First-principles data

Task: estimate the HSE result for Na2C2O4 [Immm].
Answer: computed least direct gap 4.78 eV and density 2.26 g/cm³

Q: What does HSE give for trigonal Al2Ti3S6Br6 [P-31m, No. 162]?
A: The computed least direct gap is 1.35 eV.

Task: estimate the r²SCAN+U result for monoclinic Ba2CoNbO6 [C2/m, No. 12].
Answer: computed least direct gap 1.46 eV

Q: What does HSE give for tetragonal KSrSb [P4/nmm, No. 129]?
A: The computed least direct gap is 1.85 eV.

Q: What does HSE give for tetragonal KAuC2 [P4/mmm, No. 123]?
A: The computed least direct gap is 2.95 eV.

Task: estimate the HSE result for tetragonal NaTaNi2Sb2 [I-42d, No. 122].
Answer: computed least direct gap 0.91 eV

In experiments on Cs2PbSnI6 (alloy, Pnma), the band gap is 1.35 eV (film, optical absorption onset).
Q: What does HSE give for cubic Cs2PbSnI6 [Fm-3m, No. 225]?
A: The computed least direct gap is 1.33 eV, the density is 4.47 g/cm³ and the energy above competing phases is 10 meV/atom.

Task: estimate the r²SCAN result for cubic Li6FeCl8 [Fm-3m, No. 225].
Answer: computed least direct gap 1.23 eV

Q: What does HSE give for trigonal CsNaBa2U2O9 [P-3m1, No. 164]?
A: The computed least direct gap is 3.81 eV.

Q: What does HSE give for orthorhombic Li4CdN2 [Immm, No. 71]?
A: The computed least direct gap is 2.05 eV.

Task: estimate the HSE result for rhombohedral H2Si2O3 [R-3, No. 148].
Answer: computed least direct gap 8.25 eV

Q: What does r²SCAN give for tetragonal CsNaSiF6 [P4/nmm, No. 129]?
A: The computed least direct gap is 7.60 eV.

Q: What does r²SCAN give for Ba2AuInO4 [P4/mmm]?
A: The computed least direct gap is 2.30 eV.

Task: estimate the r²SCAN+U result for tetragonal Rb2NiAuF6 [P4/mmm, No. 123].
Answer: computed least direct gap 0.52 eV

Q: What does HSE give for monoclinic LuHfTaO6 [Pc, No. 7]?
A: The computed least direct gap is 5.60 eV.

Task: estimate the r²SCAN result for EuYO3 [P3m1].
Answer: computed least direct gap 0.66 eV